First-principles data

With r2SCAN, of the electrons alone, at long wavelengths, we obtain for Ta2LaO5N [P4/mmm, #123] a refractive index of 2.410 and a birefringence of 0.115.
With r2SCAN+rVV10, we obtain for ZnSO4 [Cmcm, #63] a density of 4.11 g/cm³ and a cohesive energy of 4.31 eV/atom. When ZnSO4 (Pnma) is measured, the cohesive energy is 2389 kJ/mol (atomisation enthalpy at 298 K). When ZnSO4 (zinkosite, Pnma) is measured, the density is 3.883 g/cm³ (298 K).
With r²SCAN, we obtain for ZrCuS2 [P3m1, #156] a density of 5.02 g/cm³, an energy above competing phases of 163 meV/atom, a cohesive energy of 5.06 eV/atom and a states at Fermi level of 0.57 per eV per atom.
Calculations on BiSI [Pmmn, #59] with r2SCAN+rVV10 yield a volume of 35.3 Å³ per atom. Experimentally, BiSI (Pnma) has a volume of 29.62 Å³/atom (diffraction).